{"formula": "monoclinic Zn4Cd3O7", "sg": "Cm", "case": "neutral Cd monovacancy (site 1 of 3), 28-atom cell", "xc": "PBEsol0", "remark": "doubtful", "calculated widest gap near the Fermi level [eV]": 1.225}
{"formula": "Si", "sg": "P21/m", "case": "neutral Si vacancy (site 3 of 9), 36-atom cell", "experimental value": "undoped Si (cubic, Fd-3m): band gap = 1.11 eV", "xc": "GFN1-xTB (tight binding)", "remark": "doubtful: the cell, or its vacuum, may be too small for this result", "calculated widest gap near the Fermi level [eV]": 0.429, "calculated gap between filled and empty levels [eV]": 0.429}
{"formula": "trigonal PtAgRbF6", "sg": "P312", "case": "neutral interstitial Li atom, 27-atom cell", "xc": "HSE06", "calculated widest gap near the Fermi level [eV]": 3.085, "calculated gap between filled and empty levels [eV]": 0.000}
{"formula": "orthorhombic calcium titanium trioxide", "sg": "Pnma", "case": "Mo on the Ti site, 12.5% Mo", "experimental value": "undoped CaTiO3 (orthorhombic perovskite, Pnma): band gap = 3.5 eV", "xc": "r²SCAN", "calculated widest gap near the Fermi level [eV]": 2.136, "calculated gap between filled and empty levels [eV]": 0.000}
{"formula": "monoclinic SbTeBr", "sg": "C2/m", "case": "neutral Te monovacancy, 36-atom cell", "xc": "HSE06+D3(BJ)", "calculated widest gap near the Fermi level [eV]": 1.318, "calculated gap between filled and empty levels [eV]": 1.318}
{"formula": "Ca3TeO6", "sg": "P21/c", "case": "As substituting for O (site 2 of 3), 1 in 24", "xc": "DD-r2SCANH", "remark": "doubtful", "calculated widest gap near the Fermi level [eV]": 2.951}
{"formula": "orthorhombic HfMnMgSe4", "sg": "Imma", "xc": "HSE06", "calculated widest gap near the Fermi level [eV]": 0.858, "calculated gap between filled and empty levels [eV]": 0.858, "largest spin moment on one atom [μB]": 4.576}
{"formula": "monoclinic Zn3BPO7", "sg": "Cm", "case": "Fe on the Zn site (site 1 of 3), 1 in 12", "xc": "HSE06", "remark": "doubtful: two programs disagree under PBEsol", "calculated widest gap near the Fermi level [eV]": 3.251}
{"formula": "hexagonal SnAgLa3S7", "sg": "P63", "case": "Cl on the S site (site 2 of 3), 1 in 14", "xc": "HSE06", "calculated widest gap near the Fermi level [eV]": 1.184, "calculated gap between filled and empty levels [eV]": 0.969, "net spin moment of the cell [μB]": 1, "largest spin moment on one atom [μB]": 0.205}
{"formula": "orthorhombic AlGa6As7", "sg": "Imm2", "xc": "PBEsol", "calculated widest gap near the Fermi level [eV]": 0.609, "calculated gap between filled and empty levels [eV]": 0.609}
{"formula": "cubic SnCa6O8", "sg": "Fm-3m", "case": "Bi on the Sn site, 1 in 4", "xc": "HSE06", "calculated widest gap near the Fermi level [eV]": 2.043, "calculated gap between filled and empty levels [eV]": 1.085, "net spin moment of the cell [μB]": 1, "largest spin moment on one atom [μB]": 0.166}
{"formula": "trigonal Sn3ZrS8", "sg": "P3m1", "xc": "RS-DDH", "calculated widest gap near the Fermi level [eV]": 2.061, "calculated gap between filled and empty levels [eV]": 2.061}
{"formula": "BaSrSn2Se4", "sg": "P2/m", "case": "P substituting for Se (next to 1 Ba, 3 Sn and 2 Sr), 1 in 16", "xc": "HSE06", "calculated widest gap near the Fermi level [eV]": 1.253, "calculated gap between filled and empty levels [eV]": 0.000}
{"formula": "trigonal AgLuTe2", "sg": "P-3m1", "xc": "HSE06", "calculated widest gap near the Fermi level [eV]": 1.333, "calculated gap between filled and empty levels [eV]": 1.333}
{"formula": "SnGe4Se3Te2", "sg": "Cm", "case": "neutral Se vacancy (site 1 of 3), 30-atom cell", "xc": "HSE06", "calculated widest gap near the Fermi level [eV]": 0.340, "calculated gap between filled and empty levels [eV]": 0.023}
{"formula": "monoclinic Zn4CdSeTe4", "sg": "Cm", "case": "neutral Te monovacancy (site 2 of 4), 30-atom cell", "xc": "HSE06@PBE", "calculated widest gap near the Fermi level [eV]": 1.647, "calculated gap between filled and empty levels [eV]": 1.647}
{"formula": "rhombohedral ScK3Cl6", "sg": "R-3", "case": "Ti on the Sc site, 1 in 4", "xc": "r²SCAN", "remark": "doubtful", "calculated widest gap near the Fermi level [eV]": 2.670}
{"formula": "rhombohedral SnPbAg2Cl6", "sg": "R3", "case": "Zn on the Ag site (site 2 of 2), 25% Zn", "xc": "DD-PBE0", "calculated widest gap near the Fermi level [eV]": 3.424, "calculated gap between filled and empty levels [eV]": 0.000}
{"formula": "HgP2", "sg": "Cm", "xc": "GW (G0W0@r2SCAN)", "calculated widest gap near the Fermi level [eV]": 0.975, "calculated gap between filled and empty levels [eV]": 0.975}
{"formula": "fischesserite AuAg3Se2", "case": "Pb on the Au site, 1 in 4", "experimental value": "undoped AuAg3Se2 (I4132): band gap = 0.9 eV (powder, diffuse reflectance)", "xc": "HSE06", "calculated widest gap near the Fermi level [eV]": 0.534, "calculated gap between filled and empty levels [eV]": 0.000}
{"formula": "γ-cupric molybdate", "xc": "HSE06", "calculated widest gap near the Fermi level [eV]": 3.144, "calculated gap between filled and empty levels [eV]": 3.144, "largest spin moment on one atom [μB]": 0.774}
{"formula": "21R-carborundum", "case": "Br on the C site (site 1 of 7), 3.57% Br", "experimental value": "undoped SiC (21R, R3m): band gap = 2.85 eV (4 K)", "xc": "rev-vdW-DF2", "calculated widest gap near the Fermi level [eV]": 0.883, "calculated gap between filled and empty levels [eV]": 0.000}
{"formula": "monoclinic Hg4Ag5P8Cl5", "sg": "C2/m", "case": "neutral Ag monovacancy (3-fold site), 44-atom cell", "xc": "B1WC", "remark": "doubtful: the cells may be in different spin or electronic states, so their differences needn't come from the stated change", "calculated widest gap near the Fermi level [eV]": 1.743}
{"formula": "trigonal CdCrO6I", "sg": "P312", "case": "neutral Cr interstitial, 27-atom cell", "xc": "HSE06", "remark": "not the ground state", "calculated widest gap near the Fermi level [eV]": 1.757, "calculated gap between filled and empty levels [eV]": 1.072, "net spin moment of the cell [μB]": 9, "largest spin moment on one atom [μB]": 2.546}
{"formula": "monoclinic BiGdO4", "sg": "C2/c", "xc": "r²SCAN", "calculated widest gap near the Fermi level [eV]": 2.169, "calculated gap between filled and empty levels [eV]": 1.085}
{"formula": "monoclinic PtSn2Se6", "sg": "C2/m", "xc": "MS1", "calculated widest gap near the Fermi level [eV]": 0.771, "calculated gap between filled and empty levels [eV]": 0.771}
{"formula": "trigonal FeBaS2O8", "sg": "P-3", "case": "neutral Fe interstitial, 36-atom cell", "xc": "revPBE0", "calculated widest gap near the Fermi level [eV]": 4.524, "calculated gap between filled and empty levels [eV]": 4.524, "net spin moment of the cell [μB]": 16, "largest spin moment on one atom [μB]": 3.599}
{"formula": "monoclinic Ga2HgSe2Te2", "sg": "C2", "case": "neutral Se monovacancy, 35-atom cell", "xc": "DD-r2SCANH", "calculated widest gap near the Fermi level [eV]": 1.789, "calculated gap between filled and empty levels [eV]": 1.789}
{"formula": "orthorhombic Ga7InP8", "sg": "Amm2", "case": "neutral Ga monovacancy (site 3 of 4), 32-atom cell", "xc": "PBEsol", "calculated widest gap near the Fermi level [eV]": 1.225, "calculated gap between filled and empty levels [eV]": 0.000}
{"formula": "tetragonal SiO2 (silicon(IV) oxide)", "sg": "I-42d", "case": "Sb on the Si site, 1 in 16", "experimental value": "undoped SiO2 (phase not stated): band gap = 9.1 eV (298 K)", "xc": "MS-B86bl", "remark": "doubtful", "calculated widest gap near the Fermi level [eV]": 2.830}
{"formula": "triclinic Al3PAsSb", "sg": "P1", "xc": "TPSS", "calculated widest gap near the Fermi level [eV]": 0.776, "calculated gap between filled and empty levels [eV]": 0.776}
{"formula": "triclinic Al2Ga3InAs6", "sg": "P1", "xc": "r²SCAN", "calculated widest gap near the Fermi level [eV]": 0.851, "calculated gap between filled and empty levels [eV]": 0.851}